Simulation summary

Calculations on RuSr3O6 (C2/m) (ε = -1.5% along [100], all other strain components zero) with DFT-HSE06 yield a largest single-site spin moment (m_max) of 1.444 μB. With r2SCANh, we obtain for FeAuClBr3 (P1) a largest single-site spin moment (m_max) of 3.915 μB. With DFT-r2SCAN, we obtain for MnCuO2 (P-1) (-0.5% [100] uniaxial strain) a largest single-site spin moment (m_max) of 3.695 μB, an E(ε) − E(0) of 0.249 meV atom⁻¹ and a longitudinal stress in uniaxial tension (+) or compression (−) of -1.091 GPa. Measurements on unstrained MnCuO2 (triclinic, magnetically ordered, P-1) find an ordered moment of 3.05 μB (powder, for Mn, earlier neutron diffraction). Calculations on alpha-O (C2/m) with rev-vdW-DF2 yield a largest single-site spin moment (m_max) of 0.808 μB. With DFT-PBEsol, we obtain for Al5NiPt2Co2 (Amm2) (ε = +2.4% along [010], all other strain components zero) (remark: doubtful) a largest single-site spin moment (m_max) of 0.357 μB. Calculations on NbFeSr2O6 (C2/m) (+2.4% [010] uniaxial strain) with DFT-HSE06 (remark: not the ground state) yield a largest single-site spin moment (m_max) of 4.179 μB, an E(ε) − E(0) of 5.304 meV atom⁻¹ and a longitudinal stress in uniaxial tension (+) or compression (−) of 5.670 GPa. With PBEsol+SOC, we obtain for PdMnSeS3 (Cm) a largest single-site spin moment (m_max) of 2.812 μB and a max. abs. orbital moment on a single atom of 0.008 μB. With DFT-PBEsol, we obtain for GdSH (P4/nmm) (P = 4 GPa) a largest single-site spin moment (m_max) of 6.783 μB. Calculations on NiLiRb2F6 (Fm-3m) (collinear AFM, moments changing sign from one (001) plane to the next) with DFT-HSE06 (remark: doubtful: the cells may differ in a second way, such as a distortion that only some of them made, so their differences needn't come from the stated change) yield a largest single-site spin moment (m_max) of 0.866 μB. With DFT-PBEsol, we obtain for VAgLiF6 (P312) a largest single-site spin moment (m_max) of 1.031 μB. With optPBE-vdW, we obtain for orthorhombic PVO4 (Cmcm) (+−+− spin arrangement) a largest single-site spin moment (m_max) of 1.819 μB and a total energy difference ΔE relative to the FM-initialised state of -31.82 meV per V atom. Experimentally, PVO4 (Cmcm) has an ordered moment of 0.8 μB (for V, 2 K, neutron powder diffraction). Calculations on ZrMnSc2O6 (R3) (in the Sc2MnTiO6 lattice) with BEEF-vdW yield a largest single-site spin moment (m_max) of 4.416 μB. Calculations on OsCuC5N6O (I4mm) with PBEsol+U yield a largest single-site spin moment (m_max) of 0.729 μB. With SCAN, we obtain for CrCdKBr6 (P312) ((0001) plane strained biaxially by +1%, remaining dimensions unchanged) a largest single-site spin moment (m_max) of 2.966 μB. With r2SCAN+rVV10, we obtain for VBaI4 (P2/m) a largest single-site spin moment (m_max) of 2.669 μB. Calculations on V2TeSe6 (P-31m) with HSE12 yield a largest single-site spin moment (m_max) of 1.861 μB.